Calculated properties

[HSE06] ZnCd2Se3 (P3m1), -1% [0001] uniaxial strain: min. optical phonon freq. at Γ (imag. as negative) = 24.10 1/cm
[rev-vdW-DF2] L21 NbRu2Al, +1% biaxial strain parallel to (001): average volume per atom = 14.8 Å3/atom [measured: unstrained NbRu2Al (Fm-3m): volume = 14.43 Å³/atom (diffraction)]
[PBEsol] BiInTe2 (R-3m): average volume per atom = 32.2 Å3/atom
[r2SCAN] ordered In1.5Al0.5Se3 (R3), +1.5% biaxial strain parallel to (0001): min. optical phonon freq. at Γ (imag. as negative) = 54.33 1/cm